Crystal  Symmetry  Case  Functional  Remark  Result  experiment
HfSi2O6  C222  at 12 GPa  PBE  -  D_calc 4.270 g/cm^3  -
ZnSiN2  R-3m  -  vdW-DF2  -  C13 42.46 GPa; C33 356.2 GPa; C44 6.97 GPa; ν (Hill average) 0.357; polycrystalline longitudinal elastic wave velocity v_l 7.000 km/s; v_t (polycrystal) 3.301 km/s  -
InGe2SbS5  -  isolated sheet, strained +2.4% along both in-plane axes  HSE06@PBE  doubtful  electron affinity 4.8 eV  -
IrCo2  P-3m1  ε_biax = -0.8% in the (0001) plane  LDA  -  density of states within about 0.2 eV of the Fermi energy 0.994 states/eV per atom; spin polarization ratio near the Fermi energy -14.81 %; max. atomic spin moment m_s 1.573 Bohr magnetons  -
V2InSbO6  P1  -  PBE+U  -  max. atomic spin moment m_s 2.630 Bohr magnetons  -
Zn2SnS3  P-3m1  -  HSE06  -  calculated electronic band gap 0.0 eV  -
CdGaAlSe4  I-4  in the unit cell of ZnGaAlSe4  LDA  -  calculated electronic band gap 1.7 eV  -
YSc2AlN4  P1  P1 ordering, 50% unlike pairs  PBEsol  -  D_calc 4.788 g/cm^3; mean nearest-neighbour (NN) spacing 2.147 angstrom; cell length a 5.475 angstrom; unit-cell parameter b 6.329 angstrom; lattice constant c 6.381 angstrom  -
Ge2Sb2Se2Te3  Cm  +4.5% (001) biaxial strain, out-of-plane dimension fixed  LDA  -  average of the two in-plane principal stresses (tension taken as positive) 3.990 GPa  -
HfZr2TiO8  Amm2  -  r2SCAN  doubtful  reciprocal of the direction-averaged inverse hole effective mass 1.714 m_0  -
PbSi2CGe2  P3m1  -  r2SCAN  doubtful  density of states within about 0.2 eV of the Fermi energy 0.290 states/eV per atom  -
InGa  Pm-3m  -  WC  doubtful: it includes the strain energy of another functional's geometry  energy per atom referenced to the C2/m structure -8.01 meV/atom  -
Pb2SSe  R-3m  at 0.5 GPa  rev-vdW-DF2  -  V/N 28 Å³/atom  -
Au2InAs  Pmn21  -  TPSS  -  density of states within about 0.2 eV of the Fermi energy 0.351 states/eV per atom  -
ZrTiV4Si12  P2  -  PBEsol  -  density of states within about 0.4 eV of the Fermi energy 0.363 states/eV per atom  -
ZrTiSi4  C2/m  ε_biax = -1% in the (010) plane  TPSS  -  density of states within about 0.4 eV of the Fermi energy 0.308 states/eV per atom  -
Ba2LaAg5S6  C2/m  +2.4% (001) biaxial strain, out-of-plane dimension fixed  PBEsol  -  reciprocal of the direction-averaged inverse hole effective mass 0.737 m_0; strain energy E_s 10.01 meV/atom; average of the two in-plane principal stresses (tension taken as positive) 2.809 GPa  -
Cd2SeTe  P-4m2  -  r2SCAN  -  D_calc 5.605 g/cm^3; mean nearest-neighbour (NN) spacing 2.717 angstrom; cell length a 4.496 angstrom; lattice constant c 6.322 angstrom; d_min(Cd–any atom) 2.685 angstrom  -
TiSiC2  P3m1  ε_biax = +0.8% in the (11-20) plane  PBEsol  -  lowest optical phonon frequency at Γ (imaginary shown as negative) 197.3 cm⁻¹  -
MnFe6Pt  P4/mmm  -  PET-OMat-S (machine-learned potential)  -  V/N 12 Å³/atom  -
HfNbSi2O8  P2  -  PBE  doubtful  density of states within about 0.4 eV of the Fermi energy 0.310 states/eV per atom  -
AgAlSSe  Cc  ε_biax = +1.5% in the (010) plane  SCAN  -  reciprocal of the direction-averaged inverse hole effective mass 0.602 m_0  -
tetragonal La2CoO4  I4/mmm  -  PBEsol  -  density of states within about 0.2 eV of the Fermi energy 0.463 states/eV per atom; spin polarization ratio near the Fermi energy -59.85 %; max. atomic spin moment m_s 1.596 Bohr magnetons  La2CoO4 (Cmce): ordered moment 2.9 μB (for Co)
SrInVO4  I4mm  -  r2SCAN  -  D_calc 5.726 g/cm^3; mean nearest-neighbour (NN) spacing 2.085 angstrom; cell length a 3.802 angstrom; lattice constant c 12.73 angstrom; average distance from the V site to its 6 nearest neighbors 1.901 angstrom  -
CoPdSbAs  Pmm2  +2.4% biaxial strain in the (001) plane, other dimensions held  r2SCAN  -  mean nearest-neighbour (NN) spacing 2.530 angstrom; shortest center-to-vertex distance in the Pd coordination polyhedron 2.673 angstrom; largest Pd–ligand distance in the first coordination shell 2.806 angstrom  -
SrCaTa2O6  I-42m  ε_biax = -1.5% in the (110) plane  MACE-MPA-0 (machine-learned potential)  -  strain energy E_s 7.583 meV/atom; average of the two in-plane principal stresses (tension taken as positive) -6.377 GPa  -
Mg3Au  P63/mmc  ε_biax = -1.6% in the (0001) plane  PBEsol  -  V/N 19 Å³/atom  unstrained Mg3Au (P63/mmc): volume 19.72 Å³/atom (diffraction)
orthorhombic tridymite (SiO2)  C2221  +2% uniaxial deformation along [001], cell otherwise fixed  MACE-MPA-0 (machine-learned potential)  -  strain energy E_s 1.598 meV/atom; applied uniaxial stress (σ > 0 for tension) 1.520 GPa  -
GaSnS2  R-3m  under 7.5 GPa  PBE  -  density of states within about 0.2 eV of the Fermi energy 0.377 states/eV per atom; ⟨v_F⟩ 6.566 10⁵ m/s  -
Rb2FeCoF6  Fm-3m  -  PBE+U  -  V/N 15 Å³/atom  -
Zr2TiVSi4  Pmm2  under 9 GPa  LAK  -  density of states within about 0.2 eV of the Fermi energy 0.430 states/eV per atom  -
PbCaH4  Pmn21  -  PET-OMat-S (machine-learned potential)  -  ΔE_f -0.1 eV per atom  -